DFT results

With PBEsol, we obtain for ZnMgO2 (R-3m, #166) (-2.4% strain applied along the [1-100] axis) a cell length c of 14.70 Å, a crystal density of 5.352 g/cc, a ⟨dNN⟩ of 2.076 Å, a shortest bond length from O to its first coordination sphere of 2.070 Å, a longest O–X distance (X = first-shell neighbor) of 2.155 Å and an average lateral strain of 0.686 %. With PBEsol, we obtain for tetragonal WSi2 (I4/mmm) (-1.5% biaxial strain in the (001) plane) a DOS within ~0.2 eV of EF of 0.092 states/eV per atom, an energy difference ΔE with respect to the unstrained lattice of 10.18 meV per atom and an average in-plane normal stress (+ tensile, − compressive) of -8.373 GPa. With PBE, we obtain for a 2D sheet of Bi2Se2Te (biaxial strain ε∥ = +1%) an energy difference ΔE with respect to the unstrained lattice of 1.192 meV per atom and an average in-plane stress (tensile positive) of 0.718 N/m. With LDA, we obtain for In2B3N5 (C2) (remark: doubtful: it relaxed to a cell whose proportions differ from the given one's by over 8%) an atomic volume of 9.2 Å3/atom. Calculations on Co3GeSnS2 (R-3m, #166) (biaxially strained by -0.5% in the (0001) plane) with PBEsol yield a perpendicular strain ε⊥ along the (0001) normal of 0.366 %. With r²SCAN, we obtain for PdAuTa2 (Pmmm, #47) (remark: doubtful: it includes the strain energy of another functional's geometry) a ΔHf of -0.16 eV atom⁻¹. With HSE06+D3(BJ), we obtain for a 2D sheet of BiSbN2F2 (fixed BiAsN2F2 cell) an ionization energy of 6.68 eV. With AM05, we obtain for VTiC2 (P4/mmm, #123) (remark: doubtful: it includes the strain energy of another functional's geometry) a ΔHf of -0.71 eV atom⁻¹. Calculations on InGa5As6 (P3m1) (-2% uniaxial strain along [0001]) with MACE-MPA-0+D3(BJ) (machine-learned potential) yield an energy difference ΔE with respect to the unstrained lattice of 4.058 meV per atom and a σ_uniaxial (tensile > 0) of -2.741 GPa. With PBEsol, we obtain for gamma-yttrium disilicate (biaxially strained by -0.75% in the (001) plane) an atomic volume of 12.7 Å3/atom. As measured, unstrained Y2Si2O7 (C2/m) has a volume of 12.91 Å³/atom (100 K, diffraction). Calculations on Fe7O8 (R-3m, #166) (-4.5% strain applied along the [0001] axis) with LDA yield a net spin moment of 0.26 μB per atom. With PET-OMat-S+D3(BJ) (machine-learned potential), we obtain for InCsP2S6 (Imm2, #44) a ΔHf of -0.58 eV atom⁻¹. Calculations on Sb4SeS5 (P21/m, #11) with vdW-DF-cx yield a computed lowest direct bandgap of 0.945 eV. With PET-OMat-S (machine-learned potential), we obtain for rock-salt silver fluoride (Fm-3m, #225) (remark: without LO-TO splitting) an ω_max(Γ) of 165 cm-1. In the lab, it shows a zone-centre TO phonon of 5.1 THz, or 170 cm⁻¹ (NaCl structure). Calculations on wurtzite zinc sulfide (P63mc, #186) (biaxially strained by +1% in the (0001) plane) with PET-MAD-S 1.6 (machine-learned potential) yield a lowest ω_opt(Γ) (< 0 if imaginary) of 69.62 cm-1. With r²SCAN, we obtain for Ni3Fe2Mn (C2/m, #12) (biaxially strained by -1% in the (100) plane) a DOS within ~0.4 eV of EF of 0.629 states/eV per atom, a spin polarization near EF of -45.22 % and a largest single-site spin moment (m_max) of 3.354 μB.